First-principles data

Crystal, Symmetry, System, Theory, Remark, Result, observed
La2O2Se, P-3m1, +2.25% uniaxial strain along [0001], GGA-PBEsol, -, lowest Γ-point phonon frequency excluding acoustic modes (imaginary reported as negative) 101.4 cm^-1; average lattice thermal conductivity at 300 K 9.657 W m⁻¹ K⁻¹; phonon thermal conductivity perpendicular to the c-axis at 300 K 10.67 W m⁻¹ K⁻¹; lattice thermal conductivity in the c direction at 300 K 7.635 W m⁻¹ K⁻¹; mean κ_lat of the monoisotopic crystal at T = 300 K 9.891 W m⁻¹ K⁻¹, -
B1 tantalum(IV) carbide, -, -, r²SCAN, doubtful, DOS near EF (about ±0.4 eV) 0.301 states/eV per atom, -
Ti3HfCN3, #99, -, LDA, -, DOS near EF (about ±0.2 eV) 0.353 states/eV per atom, -
RhCuAl4, #97, -, GGA-PBEsol, -, electron-phonon resistivity at 300 K 16 uOhm cm, -
Ta2RhAl5, #123, -, PET-OMat-S (machine-learned potential), -, lowest Γ-point phonon frequency excluding acoustic modes (imaginary reported as negative) 67.78 cm^-1, -
rutile magnesium difluoride, #136, -, GW (G0W0 from PBE), -, calculated lowest direct bandgap 11.32 eV, optical gap = 11.8 eV (single crystal)
Cu3Sn, #221, at the lattice parameters of Pt3Sn, GGA-PBEsol, -, DOS near EF (about ±0.2 eV) 0.339 states/eV per atom; Fermi velocity averaged over the Fermi surface 10.12 10⁵ m/s, -
fluorite-type strontium dichloride, #225, biaxially strained by -1% in the (110) plane, GW (G0W0 from PBE), -, calculated lowest direct bandgap 8.094 eV, unstrained SrCl2 (Fm-3m): band gap = 7.5 eV (Cl K and L2)